First-principles data

HSE06 run on AgCuIn2Se4 [No. 82], +3% [001]/[100] shear strain finished: calculated smallest valence-to-conduction band gap at the same k-point = 0.815 eV, E(ε) − E(0) = 2.017 meV/atom, σ_shear = 0.814 GPa [experiment: AgCuIn2Se4 (alloy, I-42d): band gap 1.09 eV (film, 300 K, optical transmission)]